Computed values

[r2SCAN] orthorhombic ZnCd4Te5 in Imm2, #44: volume = 33.8 Å³ per atom
[PBE] monoclinic Ni4Fe3 in C2/m, #12, -1% biaxial strain in the (100) plane: longest distance from Fe to its first shell of neighbours = 2.619 Å, strain normal to the (100) plane = 0.994 %
[EAM (force field)] cubic FePd3 in Pm-3m, #221, on the lattice of Ni3Fe: longitudinal speed of sound in a polycrystal = 6.707 km/s, transverse speed of sound in a polycrystal = 2.639 km/s, elastic Debye temperature = 399.2 K
[rev-vdW-DF2] monoclinic PtZrSe4 in P2/m, #10, +2.25% shear strain between [001] and [010]: energy relative to the unstrained cell = 1.059 meV/atom, shear stress = 0.623 GPa
[rigid-ion Morse (force field)] hexagonal gadolinium oxide: volume = 14.9 Å³ per atom; vs measured: Gd2O3 (Ia-3): volume 15.70 Å³/atom (diffraction)
[PET-OMat-S (machine-learned potential)] orthorhombic Sn4CoTh in Cmcm, #63 (remark: doubtful: it relaxed to a cell whose proportions differ from the given one's by over 8%): formation energy = -0.26 eV per atom
[PBEsol] tetragonal WZrTe8 in P422, #89, +1.6% uniaxial strain along [110]: lattice constant a = 6.518 Å, lattice constant c = 6.861 Å, density = 7.385 g/cm³, mean distance to the nearest neighbour = 2.842 Å, shortest distance from W to its first shell of neighbours = 2.830 Å, longest distance from W to its first shell of neighbours = 2.833 Å
[r2SCAN] triclinic Si11GeN16 in P1, #1, -2% uniaxial strain along [001]: longest distance from N to its first shell of neighbours = 1.832 Å, mean transverse strain = 0.499 %
[r2SCAN] orthorhombic Zr2SiGe in Immm, #71: volume = 18.9 Å³ per atom
[PBE] YSc2GaN4 in I-4m2: hole mass (harmonic mean over directions) = 0.289 m_e
[PBEsol] orthorhombic ReY3B7 in Cmcm, #63, -2.4% biaxial strain in the (001) plane: lattice constant a = 3.417 Å, lattice constant b = 15.31 Å, lattice constant c = 9.416 Å, density = 7.127 g/cm³, mean distance to the nearest neighbour = 2.056 Å, shortest distance from B to its first shell of neighbours = 1.775 Å; vs measured: ReY3B7 (Cmcm): a = 3.537, b = 15.859, c = 9.396 Å (diffraction, on the paper's own axes)
[LDA] Janus SnSSe, at 0.5 GPa: computed band gap = 0.51 eV; vs measured: SnSSe (alloy, P-3m1): band gap 1.59 eV (nanostructure, diffuse reflectance)